At the PET-OMat-S (machine-learned potential) level, monoclinic As2 Co1 Ru1 (P21/m) shows a Hill-averaged shear modulus G_H of 69.90 GPa, a modulus of elasticity (Hill average) of 182.9 GPa, a Poisson's ratio from the Hill-averaged bulk and shear moduli of 0.308, a v_L (polycrystal) of 5.357 km/s, a transverse acoustic velocity v_T in polycrystalline form of 2.820 km/s and a θ_D^el of 383.8 K. According to MACE-MPA-0 (machine-learned potential), monoclinic Au3 Cu3 Pd2 (P2/m) has a Hill-averaged shear modulus G_H of 39.53 GPa, a modulus of elasticity (Hill average) of 108.3 GPa, a Poisson's ratio from the Hill-averaged bulk and shear moduli of 0.370, a v_L (polycrystal) of 3.773 km/s, a transverse acoustic velocity v_T in polycrystalline form of 1.715 km/s and a θ_D^el of 231.6 K. According to MACE-MPA-0+D3(BJ) (machine-learned potential), rhombohedral Hf3 O8 Zr1 (R-3m) has a Hill-averaged shear modulus G_H of 107.4 GPa, a modulus of elasticity (Hill average) of 282.4 GPa, a stiffness matrix element C11 of 392.4 GPa, a stiffness matrix element C12 of 154.6 GPa, a stiffness matrix element C13 of 215.5 GPa and a stiffness matrix element C33 of 332.0 GPa. According to PET-OMat-S (machine-learned potential), Pt6InSb (P4/mmm) has a Hill-averaged shear modulus G_H of 45.61 GPa, a modulus of elasticity (Hill average) of 126.5 GPa, a stiffness matrix element C11 of 229.6 GPa, a stiffness matrix element C12 of 168.3 GPa, a stiffness matrix element C13 of 159.0 GPa and a stiffness matrix element C33 of 235.2 GPa. At the MACE-MPA-0 (machine-learned potential) level, tetragonal Al1 Ni1 Ru6 (P4/mmm) (cell parameters taken from NiCu6Al) shows a Hill-averaged shear modulus G_H of 169.5 GPa, a modulus of elasticity (Hill average) of 461.3 GPa, a stiffness matrix element C11 of 713.7 GPa, a stiffness matrix element C12 of 434.5 GPa, a stiffness matrix element C13 of 493.8 GPa and a stiffness matrix element C33 of 712.4 GPa. At the MACE-MPA-0 (machine-learned potential) level, tetragonal Ag1 Cu2 Ga1 Te4 (I-42m) shows a Hill-averaged shear modulus G_H of 12.74 GPa, a modulus of elasticity (Hill average) of 34.82 GPa, a stiffness matrix element C11 of 54.99 GPa, a stiffness matrix element C12 of 39.23 GPa, a stiffness matrix element C13 of 37.24 GPa and a stiffness matrix element C33 of 53.16 GPa. According to SevenNet-0 (machine-learned potential), cubic Ce1 In1 Ni2 (Fm-3m) has a Hill-averaged shear modulus G_H of 15.57 GPa, a modulus of elasticity (Hill average) of 44.38 GPa, a stiffness matrix element C11 of 108.8 GPa, a stiffness matrix element C12 of 94.63 GPa, a stiffness matrix element C44 of 26.14 GPa and a Poisson's ratio from the Hill-averaged bulk and shear moduli of 0.426. Experimentally, SnO2 (P42/mnm) has a shear modulus of 101.8 GPa (cassiterite (rutile structure), 298 K, isotropic average), a Young's modulus of 262 GPa (single crystal, Voigt-Reuss-Hill average of ultrasonic elastic constants), a Poisson's ratio of 0.29 (298 K), a longitudinal speed of sound of 7.02 km/s (rutile) and a transverse speed of sound of 3.84 km/s (rutile). According to rigid-ion Morse (force field), rutile SnO2 (P42/mnm) has a Hill-averaged shear modulus G_H of 116.7 GPa, a modulus of elasticity (Hill average) of 296.1 GPa, an energy relative to the Pbca phase of -60.45 meV/atom, a Poisson's ratio from the Hill-averaged bulk and shear moduli of 0.269, a v_L (polycrystal) of 7.277 km/s and a transverse acoustic velocity v_T in polycrystalline form of 4.091 km/s. According to PBEsol, monoclinic Ag1 In1 Se3 Zn1 (Cm) has a Hill-averaged shear modulus G_H of 18.13 GPa, a modulus of elasticity (Hill average) of 49.16 GPa, a Poisson's ratio from the Hill-averaged bulk and shear moduli of 0.356, a v_L (polycrystal) of 3.778 km/s, a transverse acoustic velocity v_T in polycrystalline form of 1.787 km/s and a θ_D^el of 203.1 K. According to MACE-MPA-0 (machine-learned potential), tetragonal Al1 As1 In4 N4 (I-4m2) has a Hill-averaged shear modulus G_H of 13.56 GPa, a modulus of elasticity (Hill average) of 38.94 GPa, a stiffness matrix element C11 of 145.6 GPa, a stiffness matrix element C12 of 55.80 GPa, a stiffness matrix element C13 of 95.99 GPa and a stiffness matrix element C33 of 134.1 GPa. At the PET-OMAD-S (machine-learned potential) level, tetragonal Pb1 Ti3 (I4/mmm) shows a Hill-averaged shear modulus G_H of 43.48 GPa, a modulus of elasticity (Hill average) of 115.1 GPa, a stiffness matrix element C11 of 142.3 GPa, a stiffness matrix element C12 of 116.2 GPa, a stiffness matrix element C13 of 74.94 GPa and a stiffness matrix element C33 of 161.6 GPa. According to MACE-MPA-0 (machine-learned potential), orthorhombic Ge1 Hf2 O8 Sn1 (Cmmm) has a Hill-averaged shear modulus G_H of 97.91 GPa, a modulus of elasticity (Hill average) of 250.3 GPa, a Poisson's ratio from the Hill-averaged bulk and shear moduli of 0.278, a v_L (polycrystal) of 6.371 km/s, a transverse acoustic velocity v_T in polycrystalline form of 3.532 km/s and a θ_D^el of 512.7 K. According to PET-OMat-S (machine-learned potential), monoclinic Nb2 Pt7 (C2/m) has a Hill-averaged shear modulus G_H of 39.80 GPa, a modulus of elasticity (Hill average) of 112.6 GPa, a Poisson's ratio from the Hill-averaged bulk and shear moduli of 0.415, a v_L (polycrystal) of 3.981 km/s, a transverse acoustic velocity v_T in polycrystalline form of 1.518 km/s and a θ_D^el of 201.1 K. According to EAM (force field), tetragonal Ag7 Ni2 (I4/mmm) has a Hill-averaged shear modulus G_H of 35.25 GPa, a modulus of elasticity (Hill average) of 95.53 GPa, a stiffness matrix element C11 of 173.0 GPa, a stiffness matrix element C12 of 65.10 GPa, a stiffness matrix element C13 of 96.89 GPa and a stiffness matrix element C33 of 127.5 GPa. According to PET-OMat-S (machine-learned potential), cubic Ag3 V1 (Pm-3m) has a Hill-averaged shear modulus G_H of 22.81 GPa, a modulus of elasticity (Hill average) of 63.41 GPa, a stiffness matrix element C11 of 107.0 GPa, a stiffness matrix element C12 of 90.74 GPa, a stiffness matrix element C44 of 44.04 GPa and a Poisson's ratio from the Hill-averaged bulk and shear moduli of 0.390. At the MACE-MPA-0 (machine-learned potential) level, hexagonal Au2 Ba1 Si1 (P63/mmc) (cell parameters taken from BaNi2Si) shows a Hill-averaged shear modulus G_H of 41.76 GPa, a modulus of elasticity (Hill average) of 115.7 GPa, a stiffness matrix element C11 of 237.0 GPa, a stiffness matrix element C12 of 154.2 GPa, a stiffness matrix element C13 of 149.1 GPa and a stiffness matrix element C33 of 171.2 GPa.